DFT results

C6H12N2O8 [P-1], at 4 GPa by r2SCAN+D3(BJ)-ATM => V/N 7.4 Å3/atom; vs experiment: C6H12N2O8 (P-1) at ambient pressure: volume = 8.99 Å³/atom (120 K, diffraction)
Au<sub>2</sub>Ge [Fm-3m, #225] by HSE06 => V/N 19.5 Å3/atom
HgPb<sub>3</sub>Se<sub>2</sub>Te<sub>2</sub> [Cmmm, #65] by vdW-DF2 => V/N 35.0 Å3/atom
Sc5SiS4 [I4/m] by PET-OMAD-S (machine-learned potential) => V/N 17.7 Å3/atom